DFT results

Crystal	Space group	Case	Theory	Remark	Result	experimental value
AgCu3Ni2Sn2	Amm2, #38	+3% biaxial strain in the (010) plane, other dimensions held	DFT-r2SCAN	-	density of states within about 0.2 eV of the Fermi level 0.466 states/eV per atom	-
TaMoN	P4/nmm, #129	-	DFT-PBEsol	-	density of states within about 0.2 eV of the Fermi level 0.251 states/eV per atom; Drude plasma energy (mean over directions) 5.658 eV; Drude plasma energy (in the basal plane) 6.737 eV; Drude plasma energy (along c) 2.293 eV; resistivity times mean free path, ρλ (mean over directions) 12.79 10⁻¹⁶ Ω m²; resistivity times mean free path, ρλ (in the basal plane) 9.084 10⁻¹⁶ Ω m²	-
CaOsO2Se	P4/mmm	at 6 GPa	DFT (LDA)	doubtful	density of states within about 0.2 eV of the Fermi level 0.402 states/eV per atom	-
RhCu3	Cmmm, #65	-0.75% biaxial strain in the (001) plane	DFT (LDA)	-	density of states within about 0.2 eV of the Fermi level 0.709 states/eV per atom; mean Fermi velocity 3.947 10⁵ m/s	-
Mg4ReN4	P-43m, #215	+3% biaxial strain in the (001) plane	LAK	-	density of states within about 0.2 eV of the Fermi level 0.709 states/eV per atom; largest spin moment on one atom 0.000 μB	-
Hf3VN4	Imm2, #44	-	DFT-r2SCAN	-	density of states within about 0.2 eV of the Fermi level 0.422 states/eV per atom	-
TiMoAl4	Amm2	+2% biaxial strain in the (010) plane, other dimensions held	RPBE	-	density of states within about 0.2 eV of the Fermi level 0.664 states/eV per atom	-
L12 Pt3Cd	-	on the lattice of Pt3Zn	DFT-r2SCAN	-	density of states within about 0.2 eV of the Fermi level 0.850 states/eV per atom	-
YRu2P2	I4/mmm, #139	+2% uniaxial strain along [001]	DFT-r2SCAN	-	density of states within about 0.2 eV of the Fermi level 0.344 states/eV per atom; energy relative to the unstrained cell 3.572 meV/atom; uniaxial stress, positive in tension 3.511 GPa	-
NbMo	Cmmm, #65	+5.4% shear strain between [010] and [001]	DFT-PBEsol	-	density of states within about 0.2 eV of the Fermi level 0.616 states/eV per atom; mean Fermi velocity 7.617 10⁵ m/s; energy relative to the unstrained cell 18.72 meV/atom; shear stress 6.684 GPa	-
YRe2SiC	Cmcm	+1.5% uniaxial strain along [001], other dimensions held	DFT-PBEsol	-	density of states within about 0.2 eV of the Fermi level 0.467 states/eV per atom; energy relative to the unstrained cell 3.263 meV/atom; uniaxial stress, positive in tension 5.056 GPa	-
α-Sn	-	-	DFT (LDA)	-	density of states within about 0.2 eV of the Fermi level 0.079 states/eV per atom	-
InAlNSb	R3m, #160	+3% shear strain between [0001] and [1-100]	WC	-	density of states within about 0.2 eV of the Fermi level 0.249 states/eV per atom; energy relative to the unstrained cell 1.285 meV/atom; shear stress 0.615 GPa	-
B1 NbC	-	+2.4% biaxial strain in the (001) plane	optB88-vdW	-	density of states within about 0.2 eV of the Fermi level 0.403 states/eV per atom; mean Fermi velocity 7.520 10⁵ m/s; energy relative to the unstrained cell 27.14 meV/atom; mean in-plane stress, positive in tension 14.99 GPa	-
MoPt5	Cm, #8	-	DFT-PBEsol	-	density of states within about 0.2 eV of the Fermi level 1.022 states/eV per atom	-
FeB2	P6/mmm, #191	+1.2% uniaxial strain along [0001]	DFT-PBEsol	-	density of states within about 0.2 eV of the Fermi level 0.718 states/eV per atom; mean Fermi velocity 3.087 10⁵ m/s; spin polarisation near the Fermi level -52.64 %; largest spin moment on one atom 0.622 μB; energy relative to the unstrained cell 0.816 meV/atom; uniaxial stress, positive in tension 2.606 GPa	-
ordered PtGe0.25Si0.75	Pm, #6	-	LAK	-	density of states within about 0.2 eV of the Fermi level 0.225 states/eV per atom	-
MnCoPt6	P4/mmm	-	revTPSS	-	density of states within about 0.2 eV of the Fermi level 0.938 states/eV per atom; spin polarisation near the Fermi level -3.24 %; largest spin moment on one atom 3.868 μB	-
Sr2MgReS6	Fm-3m, #225	-	DFT-PBE	-	density of states within about 0.2 eV of the Fermi level 0.682 states/eV per atom	-
TiTa2Nb2Ru5	P4/mmm, #123	at 5 GPa	DFT-r2SCAN	-	density of states within about 0.2 eV of the Fermi level 0.819 states/eV per atom	-
NiAgCu2	I-4m2, #119	-	DFT (LDA)	-	density of states within about 0.2 eV of the Fermi level 0.461 states/eV per atom; mean Fermi velocity 5.937 10⁵ m/s	-
Y2AgGa	P4/mmm	-	DFT-PBEsol	-	density of states within about 0.2 eV of the Fermi level 0.662 states/eV per atom; mean Fermi velocity 3.438 10⁵ m/s; shear modulus (Hill average) 34.41 GPa; Young's modulus (Hill average) 89.26 GPa; elastic constant C11 103.6 GPa; elastic constant C12 51.07 GPa	-
ordered TaAs0.5P0.5	P-6m2, #187	-	LDA (VWN)	-	density of states within about 0.2 eV of the Fermi level 0.162 states/eV per atom	-
NbCd	Pmma	-	MS2	-	density of states within about 0.2 eV of the Fermi level 0.752 states/eV per atom; mean Fermi velocity 3.947 10⁵ m/s	-
AuSbCl2I2	P3m1, #156	at 3 GPa	PBE+D4	-	density of states within about 0.2 eV of the Fermi level 0.535 states/eV per atom	-
antiperovskite Co3SnC	Pm-3m, #221	+2.4% biaxial strain in the (001) plane, other dimensions held	DFT-PBEsol	-	density of states within about 0.2 eV of the Fermi level 0.795 states/eV per atom; spin polarisation near the Fermi level -24.50 %; largest spin moment on one atom 0.675 μB	-
Cs2AuInI6	P4/mmm, #123	-	SCAN	-	density of states within about 0.2 eV of the Fermi level 0.103 states/eV per atom	-
SrIr2	Fd-3m	-2.4% uniaxial strain along [111]	optB88-vdW	doubtful: the average over energy may be far from the value at the Fermi level itself, and can even change the other way	density of states within about 0.2 eV of the Fermi level 1.024 states/eV per atom	-
AuSbSe2	P3m1, #156	-	SCAN	doubtful	density of states within about 0.2 eV of the Fermi level 0.019 states/eV per atom	-
CaBi2Pb	P4/mmm, #123	-	TPSS	-	density of states within about 0.2 eV of the Fermi level 0.585 states/eV per atom; mean Fermi velocity 6.900 10⁵ m/s	-
MgLiSn	F-43m	-	DFT-r2SCAN	-	density of states within about 0.2 eV of the Fermi level 0.401 states/eV per atom; mean Fermi velocity 8.696 10⁵ m/s; shear modulus (Hill average) 14.89 GPa; Young's modulus (Hill average) 39.42 GPa; elastic constant C11 53.80 GPa; elastic constant C12 28.90 GPa	-
InMnO3	P63/mmc, #194	-2.4% biaxial strain in the (0001) plane, other dimensions held	DFT (LDA)	not the ground state	density of states within about 0.2 eV of the Fermi level 0.143 states/eV per atom; spin polarisation near the Fermi level -15.69 %; largest spin moment on one atom 3.549 μB	unstrained InMnO3 (hexagonal manganite, P63cm): ordered moment 3.25 μB (for Mn, 1.5 K, neutron powder diffraction)